DFT results

| Formula | Symmetry | Theory | Remark | Result | experiment |
|---|---|---|---|---|---|
| LaScO3 | No. 187 | DFT-LDA | - | mean clamped-ion dielectric constant 4.018; directionally averaged long-wavelength refractive index 2.005 | LaScO3 (Pnma): refractive index 2.15 (film, ellipsometry at 400 nm) |
| CaGa2As2O7 | No. 155 | GGA-PBEsol | - | mean clamped-ion dielectric constant 3.424; directionally averaged long-wavelength refractive index 1.850 | - |
| Rb2ZrCl4Br2 | No. 87 | GAM | - | mean clamped-ion dielectric constant 2.903; directionally averaged long-wavelength refractive index 1.704; birefringence (ne − no) 0.060 | - |
| Cd2HgC3N6 | No. 12 | GGA-PBEsol | - | mean clamped-ion dielectric constant 5.289; directionally averaged long-wavelength refractive index 2.300 | - |
| RbSnSe2S | No. 2 | GGA-PBEsol | - | mean clamped-ion dielectric constant 6.226; directionally averaged long-wavelength refractive index 2.495 | - |
| Cs2SnBrCl3I2 | No. 42 | GGA-PBEsol | doubtful | mean clamped-ion dielectric constant 3.752; directionally averaged long-wavelength refractive index 1.937 | - |
| ordered MgTe0.75S0.25 | No. 38 | SOGGA | - | mean clamped-ion dielectric constant 5.230; directionally averaged long-wavelength refractive index 2.287 | - |
| Be4SeO7 | No. 146 | AK13 | - | mean clamped-ion dielectric constant 3.811; directionally averaged long-wavelength refractive index 1.952; birefringence (ne − no) -0.019 | - |
| YAl2InN4 | No. 10 | GGA-PBEsol | - | mean clamped-ion dielectric constant 7.997; directionally averaged long-wavelength refractive index 2.828 | - |
| KCa2BiO5 | Immm | GGA-PBEsol | - | mean clamped-ion dielectric constant 4.049; directionally averaged long-wavelength refractive index 2.012 | - |
| rock-salt KCl | - | DFT-LDA | - | mean clamped-ion dielectric constant 2.421; directionally averaged long-wavelength refractive index 1.556; birefringence (ne − no) 0.000 | electronic permittivity 2.2 (sylvite, above 10^12 Hz), refractive index 1.49 (at 1064 nm) |
| RbNa2H3 | No. 71 | SOGGA | - | mean clamped-ion dielectric constant 3.131; directionally averaged long-wavelength refractive index 1.770 | - |
| Sr4Sb2O | No. 107 | GGA-PBEsol | doubtful | mean clamped-ion dielectric constant 9.643; directionally averaged long-wavelength refractive index 3.105 | - |
| NaLi3H12Si8O24 | No. 1 | r²SCAN | - | mean clamped-ion dielectric constant 2.344; directionally averaged long-wavelength refractive index 1.531 | - |
| Fr2AsOF5 | No. 107 | DFT-LDA | - | mean clamped-ion dielectric constant 2.207; directionally averaged long-wavelength refractive index 1.486; birefringence (ne − no) 0.001 | - |
| FrCs2NbO4 | No. 121 | GGA-PBEsol | - | mean clamped-ion dielectric constant 3.129; directionally averaged long-wavelength refractive index 1.769; birefringence (ne − no) -0.003 | - |